| crystal | symmetry | system | method | remark | average volume per atom [Å³/atom] | observed |
|---|---|---|---|---|---|---|
| monoclinic ordered In0.25Ga0.75N | Cm | +1.5% biaxial strain parallel to (100) | DFT-PBEsol | - | 12.6 | - |
| Si2CGe | R3m | -3% uniaxial strain along [0001] | DFT-PBE | - | 15.3 | - |
| Cd3Se2Te | Cmc21 | -1% biaxial strain in the (010) plane | DFT-PBEsol | - | 29.8 | - |
| tetragonal BaLaCo2O6 | P4/mmm | ferromagnetically ordered | DFT-PBEsol | - | 11.3 | - |
| rhombohedral NbTi3C4 | R-3m | +2% biaxial strain parallel to (0001) | DFT (LDA) | - | 10.3 | - |
| Mg2TlAlCl8 | Cmmm | at 1.5 GPa | DFT-PBEsol | - | 23.3 | - |
| SnSi2O6 | C2 | at 8 GPa | DFT (LDA) | - | 10.8 | - |
| rhombohedral ordered Mg0.5Zn0.5Sn0.5Si0.5O3 | R3 | - | rigid-ion Morse (force field) | - | 10.2 | - |
| hexagonal ordered W0.5Mo0.5N | P-6m2 | - | DFT (LDA) | - | 9.8 | - |
| W2CuAl5 | P4/mmm | -0.8% biaxial strain in the (110) plane | EAM (force field) | - | 16.0 | - |
| hexagonal TaSnS2 | P6_3/mmc | - | PET-MAD-S 1.6 (machine-learned potential) | - | 21.1 | volume 20.49 Å³/atom (diffraction) |
| FeB-type hafnium monosilicide | Pnma | +2.4% biaxial strain parallel to (100) | PET-OMat-S (machine-learned potential) | - | 17.7 | unstrained HfSi (Pnma): volume 16.97 Å³/atom (diffraction) |
| hexagonal tantalum nitride | P6_3/mmc | - | optB88-vdW | - | 10.8 | volume 9.89 Å³/atom (diffraction) |
| rhombohedral lead fluorosilicate | R-3 | +1% biaxial strain parallel to (10-10) | DFT-PBEsol | doubtful: the cell may not be fully relaxed | 13.5 | - |
| MgZnO2 | P3m1 | at 10 GPa | DFT-PBE | - | 11.4 | - |
| orthorhombic Cr2MoO9 | Cmmm | - | CHGNet 0.3.0 (machine-learned potential) | - | 14.0 | - |
| hexagonal Ti3Mn3Sn2 | P-6m2 | under uniaxial strain of +1% in the [0001] direction | SevenNet-l3i5 (machine-learned potential) | - | 16.1 | - |
| monoclinic Na6ZnSn2 | C2/m | +3.6% biaxial strain parallel to (010) | DFT-PBEsol | - | 29.2 | unstrained Na6ZnSn2 (C2/m): volume 28.26 Å³/atom (293 K, diffraction) |
| W2Mo2SSe7 | Cm | -0.75% biaxial strain in the (100) plane | CHGNet 0.3.0+D3(BJ) (machine-learned potential) | - | 19.4 | - |
| monoclinic silica | C2 | - | Tersoff (force field) | - | 18.6 | SiO2 (P3121): volume 12.58 Å³/atom (diffraction) |
| monoclinic ordered SrHf0.5Ti0.5O3 | C2/m | - | DFT (r2SCAN) | - | 12.8 | - |
| Ag3Bi2ScSe6 | P-3m1 | - | PET-MAD-S 1.6 (machine-learned potential) | - | 23.9 | - |
| ZnGaAlS4 | I-4 | - | PET-MAD-S 1.6+D3(BJ) (machine-learned potential) | - | 20.5 | - |
| tetragonal PbBe2Ge2 | P4/nmm | under uniaxial strain of +4.5% in the [100] direction | PET-OMAD-S (machine-learned potential) | - | 16.9 | - |